Q: What does CAM-B3LYP give for defect chalcopyrite mercury gallium selenide (lattice parameters and atomic positions from r2SCAN+rVV10)?
A: The computed minimum direct band gap is 4.26 eV.
In experiments on it, the smallest direct gap is 1.95 eV (thiogallate, 300 K, optical).

Task: estimate the r²SCAN+rVV10 result for BaEr2O5Zn in Pnma, #62.
Answer: low-frequency dielectric constant 17.4
As measured, it has a static permittivity of 16.3 (ceramic, at 9.9 GHz).

Q: What does PBE give for NaCl-type samarium monosulfide (4f electrons treated as valence)?
A: The rigidity modulus μ of the isotropic aggregate is 41.5 GPa, the isotropic modulus of elasticity E is 99.5 GPa, the isotropic Poisson's ratio is 0.200, the elastic tensor component C11 is 144 GPa, the elastic tensor component C13 is 10.7 GPa and the elastic tensor component C33 is 144 GPa.
Measurements on SmS (Fm-3m) find a shear modulus of 36.5 GPa (NaCl type, polycrystal), a Young's modulus of 83 GPa (piezoelectric ultrasonic composite oscillator), a Poisson's ratio of 0.208 (NaCl type, polycrystal) and a C11 of 120 GPa (cubic).

Q: What does SCAN give for titanium aluminum carbide 312 MAX phase (remark: without LO-TO splitting)?
A: The ω_max(Γ) is 677 cm-1.
In the lab, it shows a highest zone-centre phonon of 663 cm⁻¹ (by Raman scattering).